When BaCa2As2 (P-3m1) is calculated with PBEsol, the atomic volume is 32.1 Å³/atom.

We ran PBEsol on PbTiN2 (P4/nmm) and found that its atomic volume is 14.1 Å³/atom.

We ran PBEsol on Cs2NaFeF6 (Fm-3m) and found that its atomic volume is 16.5 Å³/atom. As measured, it has a volume of 16.68 Å³/atom (diffraction).

We ran GFN1-xTB (tight binding) on In5GaN6 (Cm) (-0.8% uniaxial strain along [001]) and found that its atomic volume is 16.5 Å³/atom.

We ran r²SCAN on ordered Zr0.5Ti0.5Sn (Pmn2_1) (-2.25% biaxial strain in the (010) plane) and found that its atomic volume is 21.3 Å³/atom.

When ordered W0.5Mo0.5PAs (Cm) (+2% uniaxial strain along [001]) is calculated with vdW-DF-cx, the atomic volume is 16.2 Å³/atom.

We ran PBEsol on Hf2CN (C2/m) (-3% uniaxial strain along [100]) and found that its atomic volume is 11.6 Å³/atom.

When Ti8Al4CN3 (P2/m) is calculated with PBE, the atomic volume is 13.4 Å³/atom.